Computed values

Q: What does HSE06 give for Cu4OS (#215) (uniaxial strain ∥ [111]: -1%)?
A: The theoretical direct band gap is 2.397 eV.

Q: What does PBEsol give for Mg2HgSeTe2 (#119)?
A: The length of lattice vector a is 4.505 Å, the unit cell dimension c is 18.43 Å, the crystallographic density Dx is 5.179 g cm⁻³, the nearest-neighbor distance averaged over all atoms is 2.697 Å, the d_min(Hg–first shell) is 2.806 Å and the d_max from Hg to its first coordination shell is 2.806 Å.

Task: estimate the PBEsol result for gadolinium oxyselenide (#164) (uniaxial strain ∥ [0001]: +1.5%).
Answer: lowest optical phonon frequency at Γ (imaginary shown as negative) 101.1 cm-1

Task: estimate the LDA result for CoNiCu (#107).
Answer: formation energy 0.06 eV per atom

Task: estimate the MACE-MPA-0 (machine-learned potential) result for YCuOTe (#156).
Answer: formation energy -1.60 eV per atom

Task: estimate the HSE06@PBE result for ordered Ge0.5Sn0.5F2 (#129).
Answer: theoretical energy gap 3.75 eV

Task: estimate the PBE result for zirconium(IV) carbide (#160).
Answer: lowest optical phonon frequency at Γ (imaginary shown as negative) 70.17 cm-1

Task: estimate the PBEsol result for L12 Ni3Fe (Pm-3m) (at 5 GPa).
Answer: net spin moment 1.16 μB/atom
Experiment gives Fe0.25Ni0.75 (Pm-3m) at ambient pressure a saturation moment per atom of 1.22 μB (single crystal, 300 K, atomically ordered, volume magnetization).

Q: What does GFN1-xTB (tight binding) give for wurtzite beryllium selenide (#186)?
A: The C44 is 58.87 GPa.

Task: estimate the PBE result for Hg3S2Se (#164) (cell parameters taken from Pb3S2Se).
Answer: lowest optical phonon frequency at Γ (imaginary shown as negative) -160.3 cm-1

Q: What does PET-MAD-S 1.6 (machine-learned potential) give for ordered NbS0.5Se1.5 (#156) (remark: doubtful: it includes the strain energy of another functional's geometry)?
A: The formation energy is -1.02 eV per atom.

Task: estimate the PET-OMat-S (machine-learned potential) result for C54 titanium disilicide (uniaxial strain ∥ [001]: -2%).
Answer: strain-induced change in total energy 6.612 meV/atom and uniaxial stress σ (positive in tension) -7.630 GPa

Task: estimate the r²SCAN result for PbSn (#119) (2 GPa).
Answer: electronic DOS in a window of about ±0.2 eV centered on the Fermi energy 0.504 states/eV per atom and Fermi velocity averaged over the Fermi surface 12.68 10⁵ m/s

Q: What does PBE give for InGa2P3 (#146) (4.5 GPa)?
A: The hole effective mass (harmonic mean over directions) is 0.246 m_e.

Q: What does PBE0@PBE give for ferroelectric orthorhombic zirconium(IV) oxide (biaxial ε∥ = -1%, (001) plane)?
A: The theoretical direct band gap is 6.718 eV.
In the lab, unstrained ZrO2 (monoclinic, P21/c) shows a smallest direct gap of 5.3 eV (electron energy loss spectroscopy).

Task: estimate the EAM (force field) result for Fe7Co5Ni2 (#10) (uniaxial [001] strain of +2%, laterally clamped).
Answer: strain-induced change in total energy 3.197 meV/atom and uniaxial stress σ (positive in tension) 4.425 GPa

Task: estimate the MACE-MPA-0 (machine-learned potential) result for Ga3AlP2Sb2 (#38).
Answer: formation energy -0.27 eV per atom

Q: What does PET-MAD-S 1.6 (machine-learned potential) give for Na2PtSi2 (#164)?
A: The lowest optical phonon frequency at Γ (imaginary shown as negative) is 52.51 cm-1.

Q: What does PBE give for Sc5In2N7 (#139) (uniaxial strain ∥ [001]: -1.5%)?
A: The theoretical energy gap is 0.26 eV.

Task: estimate the PBEsol result for Sr2N (R-3m) (-0.5% uniaxial strain along [0001]) (remark: doubtful: the cell may not be fully relaxed).
Answer: length of lattice vector a 3.800 Å, crystallographic density Dx 3.667 g cm⁻³, nearest-neighbor distance averaged over all atoms 2.582 Å, d_min(N–first shell) 2.582 Å, d_max from N to its first coordination shell 2.582 Å and average transverse strain 0.045 %
In the lab, unstrained Sr2N (R-3m) shows a = 3.85 Å and a density of 3.547 g/cm³ (X-ray).

Task: estimate the PBEsol result for SnGeTe2 (R-3m) (+2% uniaxial strain along [11-20], other dimensions held).
Answer: nearest-neighbor distance averaged over all atoms 3.013 Å, d_min(Sn–first shell) 3.126 Å and d_max from Sn to its first coordination shell 3.156 Å

Task: estimate the PBE+U result for CdCr3Ni8O16 (#115).
Answer: volume 10.8 Å3/atom

Task: estimate the AM05 result for YAlN2 (#123).
Answer: conduction-band effective mass 0.08 m_e

Task: estimate the PBE result for ditantalum pentoxide (#65) (uniaxial strain ∥ [010]: -1%).
Answer: theoretical energy gap 2.19 eV
Experiment gives unstrained Ta2O5 (phase not stated) a band gap of 3.9 eV.

Task: estimate the PBE result for W4Mo3 (Fmm2).
Answer: electronic DOS in a window of about ±0.2 eV centered on the Fermi energy 0.533 states/eV per atom

Task: estimate the PBE result for BaScInSi2 (Cmmm) (+1.2% biaxial strain in the (001) plane).
Answer: electronic DOS in a window of about ±0.2 eV centered on the Fermi energy 0.496 states/eV per atom and half-trace of the in-plane stress tensor (compression negative) 0.593 GPa

Q: What does PBE+U give for CuCo3Cr4O12 (#146)?
A: The formation energy is -1.66 eV per atom.

Task: estimate the rVV10 result for Ge2C3 (#160) (-3% (0001) biaxial strain, out-of-plane dimension fixed).
Answer: nearest-neighbor distance averaged over all atoms 1.793 Å, d_min(Ge–first shell) 1.853 Å and d_max from Ge to its first coordination shell 2.545 Å

Task: estimate the LDA result for LaBiGa2O6 (#123).
Answer: theoretical energy gap 2.44 eV

Task: estimate the HSEsol result for NaMnF3 (Pm-3m).
Answer: theoretical energy gap 3.61 eV

Task: estimate the PET-OMat-S (machine-learned potential) result for Ca2In3As3 (#99).
Answer: volume 25.0 Å3/atom

Q: What does PBE give for HfWTi2O8 (#8) (uniaxial strain ∥ [010]: +3%)?
A: The electronic DOS in a window of about ±0.4 eV centered on the Fermi energy is 0.326 states/eV per atom.